Simulation summary

According to CAM-B3LYP, hexagonal diamond Si [P63/mmc] (+1.5% biaxial strain in the (0001) plane) has an atomic volume of 20.6 Å³ per atom. Experiment gives unstrained Si (Fd-3m) a volume of 20.02 Å³/atom (diffraction). According to revTPSS, TiRhCuAl [F-43m] has an atomic volume of 13.7 Å³ per atom. According to DFT-PBEsol, Al4LaNi2Sc [Amm2] has a lowest q = 0 optical phonon frequency ν_opt (minus sign if imaginary) of 115.7 cm⁻¹, a λ of 0.935 and an electron MFP at 300 K of 3.289 nm. According to OFR2, dreyerite (BiO4V) has an atomic volume of 14.2 Å³ per atom. In experiments on BiO4V (I41/amd), the volume is 14.63 Å³/atom (diffraction). According to DFT-r2SCAN, Cu5In [P-62m] has an atomic volume of 13.0 Å³ per atom. According to DFT-PBEsol, Ba2In2O5 [Ima2] (+1% biaxial strain in the (001) plane) has a calculated lowest direct band-gap energy E_dir of 0.914 eV. In experiments on Ba2In2O5 (Ima2), the optical gap is 2.94 eV (at an unstated temperature, by diffuse reflectance spectroscopy, on a polycrystal). At the DFT (LDA) level, Cl5Cs4Tl [I4] shows an atomic volume of 36.9 Å³ per atom. At the DFT-PBEsol level, Al2Ni5 [R-3m] (remark: without LO-TO splitting) shows a highest-frequency Γ mode without LO–TO splitting of 362 cm⁻¹. At the HSE03 level, CaO6Sc2Zr [R3] (external pressure of 2.5 GPa) shows a calculated energy band gap of 5.88 eV. According to DFT-HSE06, MgRuTe [F-43m] (remark: doubtful: it includes the strain energy of another functional's geometry) has an enthalpy of formation of -0.17 eV/atom. At the PET-OMAD-S+D3(BJ) (machine-learned potential) level, Br6CsHgY [P312] (external pressure of 3 GPa) shows an atomic volume of 31.8 Å³ per atom. At the DFT-r2SCAN level, CaF2SSr [P4/mmm] (2/2 SL) shows a mean clamped-ion dielectric constant of 3.516, a zero-frequency electronic refractive index (directional average) of 1.875 and a Δn (n_e − n_o) of -0.136. According to MACE-MPA-0 (machine-learned potential), AuC2SnZr4 [P-6m2] (remark: without LO-TO splitting) has a highest-frequency Γ mode without LO–TO splitting of 469 cm⁻¹. At the DFT-PBEsol level, FNa3Te [Pm-3m] (-1.6% equibiaxial strain in (001)) (remark: without LO-TO splitting) shows a highest-frequency Γ mode without LO–TO splitting of 279 cm⁻¹. At the rev-vdW-DF2 level, 3R-Se2W (-0.5% equibiaxial strain in (0001)) shows a calculated energy band gap of 1.02 eV. Experiment gives unstrained Se2W (phase not stated) a band gap of 1.2 eV (multilayer, approximate). According to HSEsol, AgInSn2 [P4/mmm] has a density of states N(E) averaged over approximately E_F ± 0.2 eV of 0.312 states/eV per atom and a mean magnitude of the group velocity on the Fermi surface of 10.66 10⁵ m/s. At the DFT-r2SCAN level, BaVNiSb2 [I-4m2] shows a net magnetic moment μ of 0.28 μ_B/atom. According to DFT-r2SCAN, At2CsFr [P4/mmm] (under biaxial strain of +1.6% in the (001) plane, other dimensions fixed) has a mean nearest-neighbor separation of 4.166 Å, a shortest At nearest-neighbour distance of 4.166 Å and a longest At bond length in the first coordination shell of 4.166 Å. At the DFT-PBEsol level, ordered Hf0.5Ti0.5Ge0.5Si1.5 [C2] shows an atomic volume of 15.2 Å³ per atom. At the r2SCAN+D3(BJ)-ATM level, AgPt3 [Cmmm] shows a density of states N(E) averaged over approximately E_F ± 0.4 eV of 0.814 states/eV per atom. According to DFT (LDA), Ca2CuNSr [P4/mmm] (remark: doubtful: it includes the strain energy of another functional's geometry) has an enthalpy of formation of -0.46 eV/atom. According to DFT-r2SCAN, Ga2La3 [I4/mmm] (+3% equibiaxial strain in (001)) (remark: doubtful) has a strain energy of 7.406 meV/atom. According to DFT-PBEsol, Y6Ge3Se2S [C2/m] has a density of states N(E) averaged over approximately E_F ± 0.4 eV of 0.291 states/eV per atom, a Hill shear modulus of 43.24 GPa, a Young's modulus (Voigt–Reuss–Hill average) of 108.7 GPa, a maximum phonon frequency at Γ (simulation cell) of 226.6 cm⁻¹, an energy of mixing ΔE_mix (reference states: Y2GeSe and Y2GeS, both in space group R-3m) of 3.954 meV/atom and a ν_H of 0.257. According to DFT-PBEsol, Hf2PtV3 [R-3m] has a c33 of 333.1 GPa, a c44 of 90.15 GPa, a direction-averaged Drude plasma frequency of 3.139 eV, a bare in-plane plasma frequency ω_p,ab of 3.403 eV, an intraband plasma frequency ω_p (E ∥ c) of 2.532 eV and a (ρλ)_avg over directions of 14.89 10⁻¹⁶ Ω m².